DFT results

Cs2MoF5 (cesium molybdenum fluoride) [P4/mmm, No. 123], (001) biaxial strain, ε = +1.5%
functional: r2SCAN+D3(BJ)-ATM
remark: not the ground state
calculated electronic band gap: 2.00 eV

chalcopyrite CuAlSe2 [I-42d], +2.25% uniaxial strain along [110], other dimensions held
functional: LAK
calculated electronic band gap: 1.75 eV
expt.: unstrained CuAlSe2 (I-42d): band gap = 2.6 eV

In2S3 (indium sulfide) [R-3c, No. 167], (11-20) biaxial strain, ε = -3%
functional: GGA-PBEsol
remark: without LO-TO splitting
highest Γ-point phonon frequency: 355 cm^-1
expt.: unstrained In2S3 (beta, I41/amd): highest zone-centre phonon = 368 cm⁻¹ (300 K, Raman)

CaLaPd2As2 (calcium lanthanum palladium arsenide) [P-3m1, No. 164], ε_[11-20] = +2.4%, uniaxial
functional: GGA-PBEsol
V/N: 21.3 Å³ per atom

Ca2La4Pd3Pt3 [I4/mmm]
functional: HSE
V/N: 23.8 Å³ per atom

BaTiAs2O8 [C2/m, No. 12]
functional: HSE
lattice parameter a: 8.474 Å
unit-cell parameter b: 5.430 Å
unit cell dimension c: 7.847 Å
crystal density: 4.268 g/cc
mean nearest-neighbour distance: 1.783 Å
conventional unit cell angle β: 93.58 deg

Y2H2O2SeS [Pm, No. 6], lattice parameters set to In2H2O2SeS values
functional: DD-RSH-CAM
calculated electronic band gap: 4.08 eV

BeZnSeTe [Pmm2, No. 25], ε_[001] = +0.5%, uniaxial
functional: rMS-RPBEl
V/N: 23.1 Å³ per atom